First-principles data

formula, symmetry, system, functional, remark, result, experimental value
Ga3AlO6, Cm, -1.2% uniaxial strain along [010], DFT-PBE, -, E_strained − E_unstrained 1.381 meV atom⁻¹; tension-positive uniaxial stress -3.293 GPa, -
beta-PbF2, -, "(111) biaxial strain, ε_∥ = +3%, ε_⊥ = 0", HSE06@PBE, -, calculated smallest direct gap 5.896 eV, "unstrained PbF2 (CaF2 type, Fm-3m): band gap 5.0 eV (approximate)"
rhombohedral TiTe2, No. 160, -, rev-vdW-DF2, -, V/N 27.0 Å3/atom, TiTe2 (P-3m1): volume 26.76 Å³/atom (diffraction)
monoclinic LiNiO2, No. 12, at a pressure of 10 GPa, DFT-PBEsol, -, total magnetic moment per atom 0.25 Bohr magnetons per atom, -
Cu2CoAl, P-3m1, "+1.5% uniaxial strain along [0001], other dimensions held", DFT-PBE, -, calculated E_g 0.00 eV, -
orthorhombic NiSO4, No. 63, -, rSCAN, -, total magnetic moment per atom 0.33 Bohr magnetons per atom, -
MoSSe, -, "two-dimensional structure, both in-plane lattice constants changed by +1%", CHGNet 0.3.0 (machine-learned potential), without LO-TO splitting, ω_max(Γ) 364 cm⁻¹, -
rhombohedral MnZnTe2, No. 166, uniaxially strained by +2.4% along [0001], DFT-PBEsol, -, calculated E_g 0.00 eV, "unstrained MnZnTe2 (alloy, F-43m): optical gap 2.0 eV (UV-vis-NIR absorption edge)"
monoclinic GeSi8C3, No. 8, uniaxially strained by +2% along [001], rev-vdW-DF2, -, calculated E_g 0.00 eV, -
B2 AlRu, No. 221, -, DFT-PBEsol, -, "near-Fermi-level density of states (DOS, window half-width ≈ 0.2 eV) 0.796 states/eV per atom; Fermi-surface average of v_F 5.547 10⁵ m/s; Hill-averaged shear modulus G_H 114.8 GPa; E_Hill 293.2 GPa; second-order elastic constant C11 338.0 GPa; second-order elastic constant C12 159.5 GPa", "shear modulus 106 GPa (polycrystal, experimental column of Table 8), Young's modulus 267 GPa (B2)"
rhombohedral TiCuAl2, No. 160, -, PET-OMat-S (machine-learned potential), -, lowest zone-centre optic mode frequency (negative when imaginary) 86.54 cm⁻¹, -
2H-SnS2, P-3m1, -, PBE+D3(BJ), -, V/N 22.5 Å3/atom, -
AuGa3, Amm2, "+4.5% biaxial strain in the (001) plane, other dimensions held", DFT-r2SCAN, -, "near-Fermi-level density of states (DOS, window half-width ≈ 0.2 eV) 0.377 states/eV per atom", -
trigonal HgZnTe2, No. 156, uniaxially strained by +0.5% along [0001], Stillinger-Weber (force field), -, V/N 30.9 Å3/atom, -
tetragonal RuCuAl4, No. 123, -, WC, -, "near-Fermi-level density of states (DOS, window half-width ≈ 0.2 eV) 0.345 states/eV per atom", -
α-Ge3N4, -, +2% (10-10) biaxial strain, DFT-r2SCAN, -, effective mass of electrons 0.24 m0, -
PdTaNbTe6, -, sheet, rVV10, -, "near-Fermi-level density of states (DOS, window half-width ≈ 0.2 eV) 0.270 states/eV per atom", -
Er2TbFe, Pnma, -, DFT-PBE, -, unit cell dimension a 7.016 Å; cell parameter along the b axis 9.105 Å; c 6.226 Å, -
trigonal NbTa2O6, No. 164, +2.4% (0001) biaxial strain, revPBE, -, calculated E_g 0.00 eV, -
hexagonal KMg7, No. 187, -, PET-OMat-S (machine-learned potential), -, V/N 26.5 Å3/atom, -
hexagonal In2SbBr, No. 187, -, DFT (LDA), -, heat of formation -0.24 eV atom⁻¹, -
Hg4S3Te, I-42m, Fmm2 order, Stillinger-Weber (force field), -, B_0 61 GPa, -
monoclinic Ca2MnGeO5, No. 8, -, PBE+U, -, "calculated lowest unoccupied minus highest occupied band energy on the Brillouin-zone sampling grid (can exceed the band gap, 0 if smaller than 0.1 eV) 1.77 eV", -
rhombohedral Ge3BiGaTe6, No. 160, -, vdW-DF-cx, "doubtful: the average over energy may be far from the value at the Fermi level itself, and can even change the other way", "near-Fermi-level density of states (DOS, window half-width ≈ 0.4 eV) 0.356 states/eV per atom", -